DFT results

When GaAlBP3 (space group Imm2) is calculated with LDA (remark: doubtful: it includes the strain energy of another functional's geometry), the formation enthalpy is -0.3 eV/atom. When CaPtP (space group P-6m2, No. 187) is calculated with RPA@r2SCAN, the formation enthalpy is -1.1 eV/atom. We ran DSH on AlBN2 (space group Cm) (-0.75% biaxial strain in the (001) plane) and found that its calculated energy band gap is 4.9 eV. We ran PBEsol on Mg₃STe₂ (space group Imm2, No. 44) and found that its formation enthalpy is -1.0 eV/atom. We ran HSE06+D3(BJ) on H2InBr5 (space group P1) and found that its calculated minimum direct energy gap is 4.019 eV. When Na₃TaS₄ (sodium tetrathiotantalate) (space group P-43m, No. 215) is calculated with CAM-B3LYP, the calculated energy band gap is 7.1 eV. When BaMg2Ge2 (space group I4/mmm) is calculated with r2SCAN, the DOS within ~0.2 eV of EF is 0.231 states/eV per atom, the unscreened plasma energy averaged over polarisation directions is 1.893 eV, the bare in-plane plasma frequency ωp,ab is 1.874 eV, the ħω_p,c is 1.930 eV, the direction-averaged ρλ is 67.99 10⁻¹⁶ Ω m² and the basal-plane resistivity scaling figure of merit (ρ0λ) is 70.46 10⁻¹⁶ Ω m². We ran r2SCAN on Mg₂CdO₃ (space group Cmcm, No. 63) (in the Mg₂ZnO₃ lattice) and found that its mean NN distance is 2.010 angstrom and its average distance from the Cd site to its 6 nearest neighbors is 2.170 angstrom. When Hf₂PdNi₃Al₂ (space group P-4m2, No. 115) is calculated with r2SCAN-L, the volume per atom is 15 Å³/atom. When MgCdPbSiPAs3 (space group P1) is calculated with LAK, the volume per atom is 27 Å³/atom. We ran PBEsol on Ta₂Al₃ (space group Fdd2, No. 43) and found that its electron-phonon resistivity at 300 K is 94 μΩ-cm. We ran LDA on 1T-stannic selenide (space group P-3m1, No. 164) (+0.75% uniaxial deformation along [1-100]) and found that its calculated energy band gap is 0.4 eV. When unstrained SnSe2 (CdI2 type (C6), P-3m1) is measured, the band gap is 1.0 eV (indirect). When 1T-platinum disulphide (space group P-3m1, No. 164) ([1-100], [0001] shear strain component = +2.25%) is calculated with PBEsol0, the calculated minimum direct energy gap is 2.306 eV. When Mn2FeIn (space group P4/mmm) is calculated with HISS (remark: doubtful), the volume per atom is 17 Å³/atom. When CoC2N2S2 (space group C2/m) is calculated with r2SCAN, the largest local spin magnetic moment μ_spin is 2.545 μB. As measured, CoC2N2S2 (C2/m) has an ordered moment of 3.02 μB (for Co, at 1.5 K, by neutron diffraction, on a powder). We ran HSE06 on ordered ZrSiSe₀.₂₅S₀.₇₅ (space group I4mm, No. 107) (remark: doubtful: it includes the strain energy of another functional's geometry) and found that its excess enthalpy over a mechanical mixture of P4/nmm ZrSiS and P4/nmm ZrSiSe is 10.27 meV per atom.